Calculated properties

formula	symmetry	system	measured	functional	remark	result
TiSnS4	Imma	(110) surface, 10.0 Å film	-	PBEsol	-	electron affinity 5.37 eV
silver silicide (AgSi₄)	Fmmm, #69	(100) surface plane, 9.8 Å thick	-	PBEsol	-	work function 4.55 eV
chromium platinum telluride (CrPtTe₂)	P-3m1, #164	(11-20) surface plane, 8.4 Å thick	-	PBE	doubtful: it includes the strain energy of another functional's geometry	surface energy 0.34 J/m²
Si4Sn3Ge	P-43m	-	-	r2SCAN	-	formation energy 0.14 eV per atom
scandium gallium oxide (ScGaO₃)	R3c, #161	(11-20) surface plane, 10.3 Å thick	-	LDA	-	calculated band gap 3.10 eV
Ga3Te2Se	C2/m	-	-	LDA	-	hole mass (harmonic mean over directions) 0.307 m_e
Au-Cu-Sn compound AuCuSn₈	C222, #21	(100) surface plane, 12.9 Å thick	-	WC	-	density of states within about 0.2 eV of the Fermi level 0.469 states/eV per atom
titanium platinum silicide (TiPtSi₂)	Pmn2₁, #31	(010) surface plane, 11.2 Å thick	-	revPBE	-	calculated band gap 0.00 eV
α-ZrSi(100) slab	Pnma, #62	6.9 Å thick	-	PBEsol	-	work function 2.78 eV
silver tin selenide (AgSnSe₂)	R-3m, #166	-	AgSnSe2 (cubic, Fm-3m): density = 6.98 g/cm³ (X-ray density)	PBE	-	lattice constant a 4.065 Å; lattice constant c 19.78 Å; density 6.767 g/cm³; mean distance to the nearest neighbour 2.853 Å; shortest distance between two atoms 2.837 Å
cesium manganese iodide (CsMnI₃)	P6₃/mmc, #194	neutral vacant Mn site (Va_{Mn}), 30-atom supercell	-	HSE06	-	calculated widest gap near the Fermi level 2.728 eV; calculated gap between filled and empty levels 0.711 eV; net spin moment of the cell 3 μB; largest spin moment on one atom 4.507 μB
Sr-Ga compound SrGa₂	P6/mmm, #191	neutral vacant Sr site (Va_{Sr}), supercell of 24 atoms, under gallium-rich conditions	-	PBEsol	doubtful	formation energy 1.78 eV
lead chromium oxide (PbCrO₄)	Cmmm, #65	-	PbCrO4 (crocoite, P21/c): density = 5.99 g/cm³	PBEsol	-	lattice constant a 6.675 Å; lattice constant b 6.721 Å; lattice constant c 3.134 Å; density 7.634 g/cm³; mean distance to the nearest neighbour 1.948 Å; mean distance from Pb to its 6 nearest neighbours 2.160 Å
magnesium zinc oxide (MgZnO₂)	P3m1, #156	(11-20) surface plane, 9.9 Å thick	MgZnO2 (alloy, P63mc): band gap = 4.5 eV (film)	r2SCAN	-	calculated band gap 2.60 eV
hafnium zirconium carbide (HfZrC₂)	P4/mmm, #123	-	-	TPSS	-	density of states within about 0.4 eV of the Fermi level 0.147 states/eV per atom
niobium selenide (Nb₂Se₃)	P2₁/m, #11	-	-	RPBE	doubtful: it includes the strain energy of another functional's geometry	formation energy -0.78 eV per atom